Simulation summary

According to HSE06, ScIn5GaAl5TeS17 [P1] has a volume of 25 Å³/atom.

According to r²SCAN, rhombohedral CoS3Sb [R-3, no. 148] has a volume of 22 Å³/atom.

At the r²SCAN+rVV10 level, trigonal Ga2Ge2KN2Th2 [P-3m1, no. 164] shows a volume of 23 Å³/atom.

According to r²SCAN, tetragonal AlSi3W2 [P4mm, no. 99] has a volume of 14 Å³/atom.

Experimentally, ClHg2O (C2/c) has a volume of 20.13 Å³/atom (diffraction). At the r²SCAN+rVV10 level, triclinic ClHg2O [P-1, no. 2] shows a volume of 23 Å³/atom.

According to r²SCAN+U, monoclinic NiO28Ti13 [C2/m, no. 12] has a volume of 10 Å³/atom.

According to r²SCAN+rVV10, As2S9 [R32] has a volume of 38 Å³/atom.

At the r²SCAN level, cubic AgO3Os [F-43m, no. 216] shows a volume of 13 Å³/atom.

At the r²SCAN+rVV10 level, Ru2ZrGe [Fm-3m] shows a volume of 15 Å³/atom.

According to r²SCAN, tetragonal Al8Re5 [I4/mmm, no. 139] has a volume of 14 Å³/atom.

At the r²SCAN+rVV10 level, SnTe3 [C2/m] shows a volume of 33 Å³/atom.

According to r²SCAN, orthorhombic BrLa6Ni10 [Cmmm, no. 65] has a volume of 21 Å³/atom.

At the r²SCAN level, hexagonal NbO2Rb [P63/mmc, no. 194] shows a volume of 14 Å³/atom.

According to GGA-PBEsol, Zr2TiGe2C2 [P-3m1] has a volume of 15 Å³/atom.

At the r²SCAN level, cubic HfSe8Zr6 [Fm-3m, no. 225] shows a volume of 21 Å³/atom.

At the r²SCAN level, tetragonal CuN4Ni14Zn5 [P4/m, no. 83] shows a volume of 10 Å³/atom.

When ThSi (Pnma) is measured, the volume is 24.08 Å³/atom (diffraction). According to r²SCAN+rVV10, tetragonal thorium monosilicide (ThSi) [I41/amd, no. 141] has a volume of 24 Å³/atom.

At the r²SCAN level, Ti2PtB2 [Cmmm] shows a volume of 11 Å³/atom.

According to r²SCAN, hexagonal C3Mg5Nb2O6Ti2 [P63/mmc, no. 194] has a volume of 10 Å³/atom.

At the r²SCAN level, Mn2AsTe [P-6m2] shows a volume of 21 Å³/atom.

According to GGA-PBEsol, TaV3Te2 [C2/m] has a volume of 18 Å³/atom.

According to r²SCAN, hexagonal Ba2Ge5O18Si3 [P-6, no. 174] has a volume of 14 Å³/atom.

In the lab, Mn2O3 (Ia-3) shows a volume of 10.44 Å³/atom (diffraction). According to r²SCAN, Mn2O3 [R-3] has a volume of 10 Å³/atom.

When ZnS (P63mc) is measured, the volume is 19.81 Å³/atom (diffraction). At the HSE06+D3 level, wurtzite ZnS [P63mc] shows a volume of 19 Å³/atom.